DFT results

When antifluorite dimagnesium stannide (space group Fm-3m, #225) (under an applied pressure of 0.5 GPa) is calculated with PBEsol, the mean atomic volume is 25.3 Å3/atom. In the lab, Mg2Sn (Fm-3m) at ambient pressure shows a volume of 25.80 Å³/atom (diffraction).
We ran PBE+D3(BJ) on AlN (aluminium nitride) (under an applied pressure of 6 GPa) and found that its electron effective mass m* is 0.31 m0.
When Mg2PI (space group R-3m, #166) is calculated with BLYP+D3(BJ), the frequency of the lowest Γ-point optical mode (negative values denote imaginary frequencies) is 38.14 cm⁻¹.
When TiMoN (space group I4_1md, #109) (lattice parameters set to TiMoC values) is calculated with PBEsol, the (ρλ)_c is 15.02 10⁻¹⁶ Ω m².